compound & space group & case & functional & remark & result & measured \\
\hline
MgCdSSe & Cm, #8 & neutral O in an interstitial position, supercell size: 36 atoms, reference: pure elements & PBEsol+D3(BJ) & doubtful: it includes the strain energy of another functional's geometry & defect formation enthalpy ΔH$_{f}$ -1.01 eV & - \\
ZnCd$_{5}$Se$_{3}$Te$_{3}$ & Pm, #6 & - & PBEsol & - & Voigt–Reuss–Hill shear modulus 15.43 GPa; E$_{VRH}$ 41.71 GPa; Hill-averaged Poisson ratio 0.351; longitudinal sound velocity v$_{l}$ (polycrystalline) 3.427 km/s; isotropic aggregate V$_{S}$ 1.640 km/s; Debye temperature (elastic) 176.6 K & - \\
Pd$_{2}$InAl & P4/mmm, #123 & (1 1 0)-oriented surface, film 4.3 angstroms in thickness & MVS & doubtful & N(E) within ~0.2 eV of E$_{F}$ 0.527 states/eV per atom & - \\
Ge$_{2}$Si$_{3}$ & I$\bar{4}$m2, #119 & Sn-for-Si substitution (site 2 of 3), 1 of 18 replaced & HSE06 & doubtful: it includes the strain energy of another functional's geometry & ΔE$_{sub}$ 0.48 eV & - \\
TiCoP & Pnma, #62 & - & r²SCAN+rVV10 & - & ΔE$_{f}$ -1.17 eV atom⁻¹ & - \\
Ca$_{3}$V$_{2}$O$_{8}$ & C2/m, #12 & Ta-for-vanadium substitution, 1 of 8 replaced & r²SCAN & - & ΔE$_{sub}$ -0.63 eV & - \\
Al$_{5}$AsSb$_{4}$ & Imm2, #44 & (1 0 0)-oriented surface, film 8.6 angstroms in thickness & r²SCAN+rVV10 & - & electron affinity (EA) 4.15 eV & - \\
Ba2Pt3ZnSi4 & C222 & - & r²SCAN & - & N(E) within ~0.4 eV of E$_{F}$ 0.445 states/eV per atom & - \\
Sc$_{8}$Sn$_{2}$SeS$_{5}$ & Immm, #71 & - & r²SCAN & - & ΔE$_{f}$ -1.67 eV atom⁻¹ & - \\
Ta4CoP & P4/mcc & - & r²SCAN & - & cell length a 6.110 Å; c-axis lattice parameter 4.965 Å & - \\
Pt$_{5}$Ni & P$\bar{6}$2m, #189 & - & HSE06 & - & theoretical bandgap energy 0.00 eV & - \\
Al$_{7}$P$_{2}$As$_{3}$Sb$_{2}$ & R3m, #160 & Si-for-P substitution (site 2 of 2), 1 of 8 replaced & optPBE-vdW & doubtful: the moment doesn't fit the electron count, so bands are partly filled on this k-mesh & theoretical largest E$_{g}$ near the Fermi energy 0.530 eV; theoretical energy gap between occupied and unoccupied states 0.000 eV & - \\
AgZnIn & P3m1, #156 & - & GAM & doubtful & N(E) within ~0.4 eV of E$_{F}$ 0.345 states/eV per atom & - \\
FeIr$_{2}$Rh & I4/mmm, #139 & (1 0 0)-oriented surface, film 7.6 angstroms in thickness & TM & - & work function 5.08 eV & - \\
SmCo2Si2 & I4/mmm & (101) face, film thickness 3.6 Å & SOGGA & - & N(E) within ~0.2 eV of E$_{F}$ 2.478 states/eV per atom; degree of spin polarisation around E$_{F}$ 68.39 %; largest local magnetic moment (spin contribution) 5.441 μ_B & - \\
Ga$_{2}$TeSe & P$\bar{1}$, #2 & Cd-for-Ga substitution (site 3 of 4), 1 of 16 replaced & mBEEF & doubtful: the moment doesn't fit the electron count, so bands are partly filled on this k-mesh & theoretical largest E$_{g}$ near the Fermi energy 0.342 eV; theoretical energy gap between occupied and unoccupied states 0.000 eV & GaTe0.5Se0.5 (alloy, monoclinic, C2/m): band gap = 1.8 eV (nanostructure, photoluminescence) \\